Crystal & Symmetry & Case & Theory & Result & lab value \\
\hline
Li₃NiSi & R3m, No. 160 & - & r2SCAN meta-GGA & formation energy -0.30 eV per atom & - \\
RbAgHfTe₃ & P2₁/m, No. 11 & - & r²SCAN+rVV10 & net magnetic moment 0.00 μB per atom & - \\
ScBC & P6̄m2, No. 187 & - & r2SCAN meta-GGA & theoretical band gap 0.00 eV & - \\
VCoB & Pnma, No. 62 & - & r²SCAN, from the optical spectrum & plasma energy of the free electrons 3.29 eV & - \\
CsLiMnS₂ & I4̄m2, No. 119 & - & r2SCAN meta-GGA & hole mass in the heaviest direction 1.44 mₑ; holes' distance to the next band at their edge 0.68 eV; electrons' least distance to the next band, among the states near their edge 0.00 eV; holes' least distance to the next band, among the states near their edge 0.55 eV & - \\
Ag₄I₃Br & Pm3̄m, No. 221 & gap: HSE06, wavelength: 589, thickness: 500 & r²SCAN+rVV10 with independent particles and HSE06's gap, at long wavelengths & long-wave refractive index by independent particles 2.46; long-wave birefringence by independent particles 0.000 & - \\
ScNi & Pm-3m & - & GGA-PBE & spin polarisation of the current, negative for the minority spin 0.0 % & - \\
NaTaS₂ & P6₃/mmc, No. 194 & temperature: 300 & Boltzmann equation in PET-MAD, on a structure that the potential relaxed and DFT didn't & mean lattice thermal conductivity at 300 K by the Boltzmann equation in a learned potential 14.40 W/(m K); lattice thermal conductivity in its best direction at 300 K by the Boltzmann equation in a learned potential 18.61 W/(m K); lattice thermal conductivity in its worst direction at 300 K by the Boltzmann equation in a learned potential 5.96 W/(m K); ratio of the best direction's lattice thermal conductivity to the worst's at 300 K by the Boltzmann equation in a learned potential 3.12; mean lattice thermal conductivity with one isotope of each element at 300 K by the Boltzmann equation in a learned potential 14.45 W/(m K); mean width of the phonons, as a share of their frequency, at 300 K by the Boltzmann equation in a learned potential 1.0 % & - \\
Tl₂Sr(SeO₄)₂ & R3̄m, No. 166 & - & r2SCAN meta-GGA & density 6.11 g/cm³; energy above competing phases -2 meV/atom; cohesive energy 3.94 eV/atom & - \\
Cd(NH3)I & C2/m & - & HSE06+D3 & formation energy -0.41 eV per atom & - \\
Lu₂Y₃In₃ & P6₃/mcm, No. 193 & - & r2SCAN meta-GGA & formation energy -0.52 eV per atom & - \\
Sr₂Cu₂Se & R3̄m, No. 166 & - & r2SCAN meta-GGA & theoretical band gap 0.00 eV & - \\
beryllium oxide (BeO) & Pbam, No. 55 & - & r2SCAN meta-GGA & density 2.98 g/cm³; energy above competing phases 17 meV/atom; cohesive energy 6.28 eV/atom & BeO (P63mc): cohesive energy 1170 kJ/mol (enthalpy of atomization); BeO (alpha, hexagonal, P63mc): density 3 g/cm³ \\
Ba₂ZnAs₂ & Ibam, No. 72 & - & r2SCAN meta-GGA & density 5.29 g/cm³; energy above competing phases -64 meV/atom; cohesive energy 3.42 eV/atom & - \\
CaMnSn & P4/nmm, No. 129 & - & HISS & theoretical band gap by HISS 0.55 eV; theoretical excess of the least direct gap over the band gap by HISS 0.00 eV & - \\
SrLaPt₂Sb₂ & Imm2, No. 44 & - & r2SCAN meta-GGA & theoretical band gap 0.00 eV & - \\
potassium trichloride (KCl₃) & Pnma, No. 62 & - & HSE06 hybrid DFT & theoretical least direct gap 4.27 eV; density 2.06 g/cm³ & - \\
In7N5 & P3m1 & - & r²SCAN+rVV10 & width of the clear window above the lowest plasmon 0.00 eV; width of the hyperbolic range of photon energy 0.22 eV; chroma C* 13; lightness L* 62; redness a* -7; yellowness b* -11 & - \\
KGeSiH & C2/m & - & r2SCAN meta-GGA & net magnetic moment 0.00 μB per atom & - \\
NaAuTe & Cmcm, No. 63 & - & r²SCAN+rVV10 & volume 28.1 Å³ per atom & NaAuTe (P63/mmc): volume 25.54 Å³/atom (diffraction) \\
rubidium tungstate (Rb₂WO₄) & Fd3̄m, No. 227 & - & DD-r²SCANH with spin-orbit coupling & excess of the least direct gap over the band gap by DD-r2SCANH 0.18 eV & - \\
CrB-type ThRu & - & - & r2SCAN meta-GGA & share of sunlight that a flat surface absorbs 38 %; plasmonic quality −ε1/ε2 at 633 nm 0.00; reflectance at 633 nm 59 %; transmittance of daylight through a film 10 nm thick 16 %; contrast of the reflectance between polarisations at 633 nm 12 points; ratio of the second-greatest to the greatest of the three principal plasma energies 0.99 & - \\
RaSeO₄ & I4₁/a, No. 88 & - & GGA-PBEsol & net magnetic moment 0.00 μB per atom & - \\
LaIn₃O₆ & R3̄, No. 148 & - & r2SCAN meta-GGA & mean electron effective mass 0.37 electron masses & - \\
BaPtS₂ & Cmcm, No. 63 & - & HSE06 hybrid DFT & theoretical band gap 0.90 eV & - \\
Cs₂In₂(Te₄O₁₀)(TeO₃)₂ & P1̄, No. 2 & - & HSE06 hybrid DFT & net magnetic moment 0.00 μB per atom & - \\
OsBeGe & I4mm, No. 107 & - & GGA-PBEsol & mean linear thermal expansion at 300 K in the full quasi-harmonic approximation by PBEsol 7.9 10⁻⁶/K; share of the other modes' expansion at 300 K that stiffening modes cancel, by PBEsol 0.0 % & - \\
Mg3Pd2Au2H2 & I4/mmm & - & r2SCAN meta-GGA & net magnetic moment 0.00 μB per atom & - \\
Li₅GeSi & R3m, No. 160 & - & GGA-PBEsol & logarithmic mean energy of the phonons that couple 22.2 meV; product of λ and the phonons' mean square energy 225 meV² & - \\
silver tricyanomethanide (AgC₄N₃) & P1̄, No. 2 & - & r²SCAN, of the electrons alone & birefringence 0.477; refractive index 1.844 & - \\
CaPdSn & Pnma, No. 62 & - & r²SCAN, from the optical spectrum & plasma energy of the free electrons 3.89 eV & - \\
Y3NiC4 & Immm & - & r2SCAN meta-GGA & net magnetic moment 0.08 μB per atom & - \\